We ran r2SCAN meta-GGA on BiCuSr [P-6m2, No. 187] and found that its lattice constant a is 4.577 Å, its lattice constant c is 4.642 Å, its density is 7.099 g/cm³ and its mean distance to the nearest neighbour is 2.934 Å.

We ran r²SCAN+D3(BJ)-ATM on Al3GaBAs5 [R3m, No. 160] (biaxial ε∥ = -1.5%, (0001) plane) and found that its energy relative to the unstrained cell is 5.436 meV/atom and its mean in-plane stress, positive in tension is -2.849 GPa.

We ran MS0 on Ga2BP3 [Cmc21, No. 36] (+1.5% [010] uniaxial strain, lateral dimensions fixed) and found that its computed smallest direct gap is 1.917 eV.

When Zn2PN3 [Cmc21] (-1% biaxial strain in the (010) plane) is calculated with r2SCAN meta-GGA, the static dielectric constant is 10.2.

When SnBaLi2O4 [I-42m, No. 121] is calculated with TASK, the mean electron effective mass is 0.59 electron masses.

As measured, unstrained BeSe (zincblende, F-43m) has a smallest direct gap of 5.5 eV (direct gap at zone centre). When wurtzite BeSe ([1-100], [11-20] shear strain component = +1.5%) is calculated with HSE06 hybrid DFT, the computed smallest direct gap is 4.931 eV.

When AlZn2CaSi [I-4m2, No. 119] is calculated with HSE06 hybrid DFT, the formation energy is -0.24 eV per atom.

We ran r2SCAN meta-GGA on ScTiCu4Al2 [P4/mmm] and found that its lattice constant a is 4.295 Å, its lattice constant c is 6.052 Å, its density is 5.965 g/cm³ and its mean distance to the nearest neighbour is 2.606 Å.

We ran optB88-vdW on Li2RbAsBr6 [R-3, No. 148] and found that its hole mass (harmonic mean over directions) is 2.157 m_e, its shear modulus (Hill average) is 8.51 GPa, its Young's modulus (Hill average) is 21.94 GPa, its elastic constant C11 is 37.59 GPa and its elastic constant C12 is 12.94 GPa.

We ran PBEsol+DMFT on CdGdNiGe2 [F222] and found that its largest lasting moment of a d shell in the paramagnet is 0.034 μB, its largest instantaneous moment of a d shell is 0.953 μB and its mass enhancement of the quasiparticles is 1.133.

When PdK2Se2 [Cmc21, No. 36] (keeping the K2PdS2 lattice) is calculated with DFT (PBEsol), the static dielectric constant is 8.9.

When ordered CsSn0.5Ge0.5FBr2 [Pm, No. 6] is calculated with DFT-LDA (remark: doubtful: the cell and its end members may not have kept one structure), the energy of mixing from CsSnFBr2 and CsGeFBr2 in the P21/m structure is 1.419 meV/atom.

When Mg4STe3 [Amm2] is calculated with r²SCAN+D3(BJ), the hole mass (harmonic mean over directions) is 0.486 m_e.

We ran AM05 on RbCsO6 [Cmmm] and found that its density of states within about 0.2 eV of the Fermi level is 1.553 states/eV per atom.

When Bi3Mg4K [R-3m, No. 166] is calculated with DFT-LDA, the bulk modulus is 28 GPa.

When Ti2CuGe [P4/mmm] (-0.5% biaxial strain in the (001) plane) is calculated with HSEsol, the volume is 14.3 Å³ per atom.

We ran vdW-DF3-opt2 on CaMg5P4 [P-3m1] and found that its computed smallest direct gap is 1.962 eV.

Experiment gives unstrained NbCuO3 (C2/m) a volume of 13.54 Å³/atom (diffraction). We ran r²SCANh on NbCuO3 [C2/m, No. 12] (biaxial ε∥ = +2%, (001) plane) and found that its volume is 14.2 Å³ per atom.

When InZnMg [F-43m, No. 216] (keeping the MgAuIn lattice) is calculated with PET-OMat-S (machine-learned potential), the lowest optical phonon at the zone centre (negative if imaginary) is 127.7 cm⁻¹.

We ran DFT (PBEsol) on stannite SnCu2BeSe4 and found that its volume is 21.1 Å³ per atom.

We ran HSE06+D3(BJ) on Cu2ThBr6 [P-31m] and found that its computed smallest direct gap is 3.787 eV.

When TaW [Cmm2] is calculated with HSE06 hybrid DFT, the computed band gap is 0.00 eV.

We ran HSEsol+SOC on Zn2Ni2La4BC [I4/mmm, No. 139] and found that its density of states within about 0.4 eV of the Fermi level is 0.582 states/eV per atom.

We ran DFT (PBEsol) on MoSiC2 [R3m, No. 160] and found that its elastic Debye temperature is 632.3 K.

We ran DFT (PBEsol) on CdCa2AsSb [Cmc21, No. 36] (keeping the Ca2MgAsSb lattice) and found that its lowest optical phonon at the zone centre (negative if imaginary) is 52.54 cm⁻¹.

We ran PBEsol+DMFT on V2HfC2 [R-3m, No. 166] and found that its largest lasting moment of a d shell in the paramagnet is 0.116 μB, its largest instantaneous moment of a d shell is 1.755 μB and its mass enhancement of the quasiparticles is 1.190.

When MgGeN2 [R3m, No. 160] is calculated with DFT (PBEsol) (remark: without LO-TO splitting), the highest zone-center phonon frequency is 822 cm⁻¹.

We ran r2SCAN meta-GGA on GaFeGe [P4/nmm, No. 129] and found that its volume is 14.1 Å³ per atom.

We ran DFT (PBEsol) on HgCd5Se2Te4 [P3m1] and found that its formation energy is -0.39 eV per atom.

As measured, unstrained BeO (P63mc) has a volume of 6.90 Å³/atom (diffraction). When bromellite (BeO) (biaxial ε∥ = -0.75%, (11-20) plane) is calculated with DFT-LDA, the volume is 6.7 Å³ per atom.

When MgTiIrZn [F-43m] is calculated with optB88-vdW, the lowest optical phonon at the zone centre (negative if imaginary) is 107.1 cm⁻¹.

When CoRuSc4 [I422, No. 97] is calculated with RPA@r²SCAN, the formation energy is -0.29 eV per atom.